TaWN$_2$ (Pmm2)
functional: GGA-PBEsol
a-axis length: 2.863 Å
unit cell dimension b: 2.888 Å
lattice parameter c: 4.998 Å

ordered Si$_{0.5}$Ge$_{0.5}$ (P1), point defect In$_\text{Si}$ (site 5 of 5), 1 in 15
functional: r²SCAN
a-axis length: 3.940 Å
unit cell dimension b: 5.579 Å
lattice parameter c: 10.45 Å
average of the 4 shortest interatomic distances from the doping site: 2.567 Å
relative change in volume per atom: 1.895 %

In3GaPAs3 (Pm)
functional: GGA-PBEsol
a-axis length: 5.934 Å
unit cell dimension b: 4.190 Å
lattice parameter c: 16.78 Å
ρ: 5.334 g/cm^3
avg. NN distance r$_{NN}$: 2.516 Å
angle between the a and c axes of the conventional cell: 90.06 °

NbMn$_2$Al (Fm-3m)
functional: GGA-PBE
a-axis length: 5.998 Å
ρ: 7.073 g/cm^3
avg. NN distance r$_{NN}$: 2.597 Å
smallest interatomic separation: 2.597 Å

beta-TaNO (P21/c)
functional: GGA-PBE
a-axis length: 5.004 Å
unit cell dimension b: 5.062 Å
lattice parameter c: 5.222 Å
measured: a = 4.967, b = 5.035, c = 5.183 Å (baddeleyite (monoclinic), 300 K, powder XRD, on the paper's own axes)

L12-ordered Fe$_3$Pt
functional: GGA-PBEsol
a-axis length: 3.667 Å
measured: a = 3.73 Å (diffraction)

Pt$_2$PbO$_4$ (P-1), point defect Sn$_\text{Pt}$ (site 3 of 4), 1 in 8
functional: GGA-PBEsol
a-axis length: 5.598 Å
unit cell dimension b: 6.163 Å
lattice parameter c: 6.697 Å
average of the 4 shortest interatomic distances from the doping site: 2.077 Å
relative change in volume per atom: 1.839 %

WMoSTe$_3$ (Pmc2$_1$)
functional: rev-vdW-DF2
a-axis length: 3.437 Å
unit cell dimension b: 5.943 Å
lattice parameter c: 13.97 Å
ρ: 8.082 g/cm^3
avg. NN distance r$_{NN}$: 2.575 Å
mean interlayer distance: 6.988 Å

HfSeS (Cm)
functional: PBE+D3(BJ)
a-axis length: 6.339 Å
unit cell dimension b: 10.98 Å
lattice parameter c: 5.973 Å
angle between the a and c axes of the conventional cell: 90.71 °

rock salt titanium nitride (Fm-3m)
functional: GGA-PBE
a-axis length: 4.247 Å
measured: a = 4.244 Å

B20 cobalt monosilicide, point defect Ni$_\text{Co}$, 1 in 16
functional: GGA-PBE
a-axis length: 4.433 Å
average of the 13 shortest interatomic distances from the doping site: 2.545 Å
relative change in volume per atom: 0.239 %

B2 nickel monoaluminide
functional: GGA-PBE
a-axis length: 2.894 Å
ρ: 5.871 g/cm^3
avg. NN distance r$_{NN}$: 2.506 Å
smallest interatomic separation: 2.506 Å
measured: a = 2.88 Å, density = 5.9 g/cm³ (298 K)

O3-NaScO$_2$, point defect Hf$_\text{Sc}$, 1 in 7
functional: GGA-PBEsol
a-axis length: 3.149 Å
lattice parameter c: 16.29 Å
relative change in volume per atom: 0.636 %

chromium(II) iodide (CrI$_2$) (Cmc2$_1$)
functional: PBE+D3(BJ)
a-axis length: 3.916 Å
unit cell dimension b: 7.313 Å
lattice parameter c: 13.14 Å
ρ: 5.397 g/cm^3
avg. NN distance r$_{NN}$: 2.746 Å
mean interlayer distance: 6.570 Å
measured: a = 3.915, b = 7.56, c = 13.553 Å (diffraction, on the paper's own axes); CrI2 (monoclinic, C2/m): density = 5.196 g/cm³

In2Ga2As3Sb (R3m), Hg substituting for Ga (site 2 of 2), 1 in 8
functional: GGA-PBEsol
a-axis length: 4.228 Å
lattice parameter c: 42.13 Å
average of the 4 shortest interatomic distances from the doping site: 2.611 Å
relative change in volume per atom: 0.719 %

Pt$_2$B (P6$_3$/mmc)
functional: GGA-PBE
a-axis length: 2.939 Å
lattice parameter c: 10.42 Å